DFT results

PBEsol run on Co3Cu2 (C2/m, monoclinic), (100) in-plane biaxial strain of +1.6%, no out-of-plane cell relaxation (remark: doubtful) finished: energy relative to the unstrained cell = 6.123 meV/atom
PET-MAD-S 1.6 (machine-learned potential) run on cubic BaTiO3 (Pm-3m, cubic) finished: volume = 12.7 Å³ per atom [lab value: volume 12.86 Å³/atom (diffraction)]
PBE+D3(BJ) run on NaAgO (P4/nmm, tetragonal) (remark: doubtful: it includes the strain energy of another functional's geometry) finished: energy relative to the F-43m order = -28.62 meV/atom
PBEsol run on In2BP2As (P3m1, trigonal) finished: elastic constant C33 = 180.5 GPa, elastic constant C44 = 28.81 GPa, Poisson's ratio (Hill average) = 0.348, Vickers hardness (empirical estimate) = 3.679 GPa